crystal & symmetry & method & V/N [Å^3/atom] & measured \\
\hline
melilite-type Sr$_{2}$ZnGe$_{2}$OS$_{6}$ & - & r2SCAN & 23.1 & volume = 22.92 Å³/atom (293 K, diffraction) \\
rhombohedral ordered K$_{0.5}$Li$_{0.5}$BiO$_{3}$ & R3, #146 & r2SCAN & 17.0 & - \\
tetragonal CaMn$_{4}$Al$_{8}$ & I4/mmm, #139 & r2SCAN & 15.8 & - \\
trigonal Ba$_{2}$MgH$_{6}$ & P$\bar{3}$m1, #164 & r2SCAN & 14.1 & - \\
orthorhombic MgScRhO$_{4}$ & Imma, #74 & r2SCAN & 11.4 & - \\
rhombohedral CaSn$_{2}$Cl$_{6}$ & R$\bar{3}$m, #166 & r2SCAN+rVV10 & 28.8 & - \\
rhombohedral CsRbI & R3m, #160 & vdW-DF-cx & 69.4 & - \\
tetragonal Sr$_{2}$NiNbO$_{6}$ & I4/m, #87 & r2SCAN & 12.0 & - \\
orthorhombic lead hafnate & Pna2$_{1}$, #33 & r2SCAN & 14.1 & PbHfO3 (Pbam): volume = 13.97 Å³/atom (diffraction) \\
C14 zirconium dialuminide & - & r2SCAN & 17.6 & - \\
rhombohedral Tl$_{2}$Ge$_{2}$S$_{3}$ & R$\bar{3}$m, #166 & r2SCAN+rVV10 & 23.5 & - \\
orthorhombic Sr$_{2}$Al$_{2}$O$_{5}$ & Ima2, #46 & r2SCAN & 12.4 & - \\
hexagonal Ti$_{2}$CdN & P6$_{3}$/mmc, #194 & r2SCAN & 14.3 & - \\
cubic PaAu$_{2}$Pb & Fm$\bar{3}$m, #225 & PBE & 23.0 & - \\
monoclinic CsAu(IO$_{3}$)$_{4}$ & C2, #5 & r2SCAN & 17.6 & volume = 17.16 Å³/atom (293 K, diffraction) \\
K2NaBiBr6 & P21/c & r2SCAN & 33.8 & - \\
trigonal dihafnium sulfide & P$\bar{3}$m1, #164 & r2SCAN & 19.3 & - \\
orthorhombic Pd$_{2}$Sb & Cmc2$_{1}$, #36 & r2SCAN & 17.6 & - \\
Sr4Ca2Se3Cl6 & P31m & rev-vdW-DF2 & 28.5 & - \\
tetragonal Bi$_{2}$Mn$_{12}$O$_{25}$ & I4/m, #87 & r2SCAN+U & 10.8 & - \\
orthorhombic zinc hypophosphite & Pmma, #51 & r2SCAN+rVV10 & 11.2 & - \\
trigonal Ba$_{2}$EuPt$_{2}$ & P$\bar{3}$m1, #164 & PBE & 37.8 & - \\
tetragonal CoMnFe$_{2}$N$_{4}$ & I$\bar{4}$2m, #121 & r2SCAN & 10.6 & - \\
orthorhombic BaAu & Pnma, #62 & PBE & 34.2 & volume = 32.83 Å³/atom (diffraction) \\
CeNi2B2C & I4/mmm & r2SCAN & 11.1 & - \\
tetragonal Sr$_{3}$Y$_{2}$Pd$_{5}$ & P4/mmm, #123 & LDA & 22.0 & - \\
orthorhombic ScS$_{2}$ & Immm, #71 & PBE & 19.5 & - \\
tetragonal KCu$_{5}$Te$_{4}$ & I4mm, #107 & r2SCAN+rVV10 & 22.1 & - \\
monoclinic VO$_{2}$(NO$_{3}$) & P2$_{1}$/m, #11 & r2SCAN+rVV10 & 13.5 & - \\
TiV3MoAs4 & Cm & PBEsol & 15.7 & - \\
LaAl2Si2 & P-3m1 & r2SCAN & 21.8 & - \\
monoclinic Tl$_{2}$Sn$_{2}$S$_{5}$ & C2/c, #15 & r2SCAN+rVV10 & 26.0 & volume = 25.97 Å³/atom (diffraction) \\